Within DFT-PBEsol, Pt3Ga (I4/mcm) is found to have an average volume per atom of 14.7 Å³/atom. In experiments on Pt3Ga (P4/mbm), the volume is 14.76 Å³/atom (diffraction).